DFT results

orthorhombic ordered K₀.₅Na₀.₅TaO₃ (Amm2), at p = 10 GPa by HSE06@PBE -> computed minimum vertical band gap 4.321 eV
tetragonal Al₅Cu₂Ni₂Ru (P4mm) by vdW-DF-cx -> N(E) within ~0.2 eV of EF 0.279 states/eV per atom
rhombohedral GeSi₈C (R3m), ε_[11-20] = -4.5%, uniaxial by GFN1-xTB (tight binding) (remark: doubtful: this method may have relaxed the cell to another structure than the given one) -> atomic volume 20 Å³ per atom
tetragonal AlSnAu₂Y (P4/nmm), cell parameters taken from YAu₂GaAl by DFT-PBEsol (remark: doubtful) -> N(E) within ~0.2 eV of EF 0.277 states/eV per atom
wurtzite indium nitride, +1.5% equibiaxial strain in (0001) by GFN1-xTB (tight binding) -> softest optical mode frequency at q = 0 (negative if unstable) 67.52 1/cm
monoclinic InSc₂LuN₄ (P2/m) by MACE-MPA-0 (machine-learned potential) -> GH 136.5 GPa, aggregate Young's modulus Y (VRH) 328.3 GPa, Poisson's ratio from the Hill-averaged bulk and shear moduli 0.203, longitudinal sound velocity vl (polycrystalline) 7.020 km/s, polycrystalline shear wave velocity 4.288 km/s, Debye temperature derived from elastic moduli 612.7 K
orthorhombic Ni₂VTa₃ (Fmm2) by hybrid DFT (HSE06) -> N(E) within ~0.2 eV of EF 0.756 states/eV per atom
monoclinic Fe₂K₆O₅ (Cm), ε_[001] = -0.8%, uniaxial by DFT (r2SCAN) -> maximum local spin moment 3.447 μB, strain energy 0.201 meV/atom, stress along the uniaxial loading direction (positive for tension) -0.272 GPa
trigonal InSbTe₃ (P3m1) by RPA@r2SCAN -> formation energy -0.2 eV per atom
monoclinic Ge₆SSe₄Te (Cm) by hybrid DFT (HSE06) -> a 22.23 Å, unit-cell parameter b 3.940 Å, c-axis length 6.803 Å, crystal density 5.323 g/cm³, average nearest-neighbor distance 2.602 Å, angle β between the conventional lattice vectors a and c 107.4 °
tetragonal Ga₄Cd₃NiCa₂ (P-4m2) by r2SCAN+rVV10 -> formation energy -0.3 eV per atom
atokite (SnPd₃), -1.5% equibiaxial strain in (111) by DFT (r2SCAN) -> atomic volume 16 Å³ per atom [measured: unstrained SnPd3 (Pm-3m): volume = 15.61 Å³/atom (diffraction)]
Ti5Ta4Co (P4/mmm) by DFT (r2SCAN) (remark: doubtful: it relaxed to a cell whose proportions differ from the given one's by over 8%) -> computed energy gap 0.0 eV
triclinic In₄Al₈Fe₉ (P1) by DFT (r2SCAN) -> N(E) within ~0.4 eV of EF 0.402 states/eV per atom, spin polarization around the Fermi energy -38.74 %, maximum local spin moment 2.604 μB
tetragonal Zn₂Ni₂PtIrTi₂ (P-4m2) by DFT (r2SCAN) -> atomic volume 14 Å³ per atom
monoclinic Al₄InYSc₆N₁₂ (Cm) by DFT (r2SCAN) -> crystal density 3.856 g/cm³, average nearest-neighbor distance 2.002 Å, a 32.74 Å, unit-cell parameter b 3.407 Å, c-axis length 5.882 Å, angle β between the conventional lattice vectors a and c 100.3 °
HfPdSb (P-62m) by hybrid DFT (HSE06) -> N(E) within ~0.2 eV of EF 0.643 states/eV per atom
monoclinic AsTe₂ (C2/m), ε_[100] = -2%, uniaxial by rev-vdW-DF2 -> maximum distance from Te to its first-shell neighbors 2.961 Å, avg. transverse strain εT 0.956 %
trigonal Cu₅NiRh₄ (P3m1) by HISS -> magnetization M 0.5 μB/atom
trigonal AlNdSi₂ (P-3m1) by hybrid DFT (HSE06) -> atomic volume 21 Å³ per atom
C20F14N4 (P-1), at 3 GPa by rVV10 -> atomic volume 11 Å³ per atom
A15 SnV₃ by DFT (r2SCAN) -> formation energy -0.1 eV per atom [measured: formation enthalpy = -66.9 kJ/mol (cubic, 298 K)]
tetragonal Zn₅NiTi (P4/mmm), +1.6% equibiaxial strain in (001) by DFT (r2SCAN) -> N(E) within ~0.2 eV of EF 0.388 states/eV per atom, mean in-plane stress (negative in compression) 1.125 GPa
tetragonal FeSb₂O₆ (P4₂/mnm) by DFT-PBEsol -> N(E) within ~0.4 eV of EF 0.236 states/eV per atom, spin polarization around the Fermi energy -83.88 %, maximum local spin moment 3.665 μB